r2SCAN+rVV10 gives zinc-blende cadmium sulfide [F-43m, cubic] a V/N of 25 Å^3/atom. As measured, CdS (F-43m) has a volume of 24.81 Å³/atom (diffraction).
r²SCAN gives the (12-30) surface of Cu10Sb3 [P63/m] a surface energy γ of 0.7 J m-2.
r2SCAN+rVV10 gives Hf$_7$Sr$_2$O$_{16}$ [R-3, rhombohedral] an elongation of the equilibrium crystal shape of 1.3, a Wulff shape flatness of 1, a percentage of total facet area from the dominant form in the equilibrium morphology of 85 %, a Wulff-averaged surface energy of 1.26 J m-2, an energy of formation for a particle 5 nanometres in size of -3.658 eV/atom and a Wulff crystal sphericity of 0.836.
self-consistent phonons (a learned potential corrected by r2SCAN, on DFT's structure as the potential relaxed it when warm) predicts that Hf5Al3N [P63/mcm] (temperature: 300) has a static ω$_{min}$ in the supercell (SCPH, r2SCAN-corrected ML potential, T = 300 K) of 19 1/cm, a lowest cell-doubling ω$_{static}$ (SCPH, 300 K, r2SCAN-corrected MLP) of 24 1/cm, a static-limit frequency of the softest q = 0 optical phonon at 300 K from SCPH with a machine-learned force field corrected to r²SCAN of 19 1/cm, a lattice anharmonicity σ for thermal plus zero-point displacements at 300 K by SCPH with an r2SCAN-corrected machine-learning force field of 0.18, a SCPH atomic volume at 300 K using an r2SCAN-corrected potential of 17.77 Å^3/atom and a SCPH phonon free energy at 300 K using a machine-learned potential corrected to r2SCAN of -10.2 meV/atom.
r²SCAN predicts that the (11-22) surface plane of TlTc$_2$Zr$_3$ [P-3m1, trigonal] has a surface energy γ of 1.8 J m-2.
r2SCAN+rVV10 with independent particles and G0W0's gap, at long wavelengths predicts that Cs2BaP2O7 [P21/c] (gap: G0W0, wavelength: 589, thickness: 500) has an independent-particle refractive index in the long-wavelength limit of 1.58 and a long-wavelength birefringence in the independent-particle approximation of 0.022.
r²SCAN gives WTi$_3$ [P4/mmm, tetragonal] a largest atom-resolved magnetic moment of 0.79 Bohr magnetons, a J$_s$ of 0.00 T, an absolute value of the spin polarization at E$_F$ of 0.00 % and an energy of the lowest non-ferromagnetic order relative to the ferromagnetic state of -40 meV per magnetic atom.
r²SCAN gives the (110) surface plane of Be$_4$MnTi [F-43m, cubic] an E$_{vac}$ − E$_F$ of 4.6 eV.
r2SCAN+rVV10 predicts that Nd3Ir [Pnma] has an elongation of the equilibrium crystal shape of 1.1, a Wulff shape flatness of 1.058, a percentage of total facet area from the dominant form in the equilibrium morphology of 17 %, a Wulff-averaged surface energy of 1.13 J m-2, an energy of formation for a particle 5 nanometres in size of -0.221 eV/atom and a Wulff crystal sphericity of 0.97.
rev-vdW-DF2 gives the (10-1) surface plane of NbSe$_5$ [C2/m, monoclinic] a surface energy γ of 0.3 J m-2.
r²SCAN predicts that InZn$_2$AgTe$_4$ [I-42m, tetragonal] has an E$_f$ of -0.5 eV/atom.
r²SCAN predicts that the (110) surface plane of Ga$_4$Fe [Im-3m, cubic] (remark: on (110), next to Ga) has a dissociation barrier of adsorbed H$_2$O (r2SCAN) of 0.63 eV, an energy barrier for dissociating gaseous H$_2$O on the surface (r²SCAN) of 0.31 eV and a r²SCAN transition state energy for dissociative chemisorption of H$_2$O of 0.312 eV.
r²SCAN predicts that Al$_8$Cu$_4$Lu [I4/mmm, tetragonal] has an E$_f$ of -0.3 eV/atom.
r²SCAN gives V$_4$BC$_2$ [Cmcm, orthorhombic] a density ρ of 5.76 g cm⁻³, an E$_{hull}$ (compound itself excluded from the hull) of 52 meV/atom, a cohesive energy E$_c$ of 6.38 eV/atom and a DOS at E$_F$ of 0.45 per eV per atom.
r2SCAN+rVV10 gives orthorhombic ruthenium ditelluride (no spin) an E$_f$ of -0.4 eV/atom. Measurements on RuTe2 (Pa-3) find a formation enthalpy of -121.1 kJ/mol, or -0.4184 eV/atom (powder, 298.15 K, Knudsen effusion mass spectrometry at 860-1030 K).
HSE predicts that Gd7Ni8SbO16 [C2/m] has a density ρ of 6.28 g cm⁻³ and an E$_{hull}$ (compound itself excluded from the hull) of 220 meV/atom.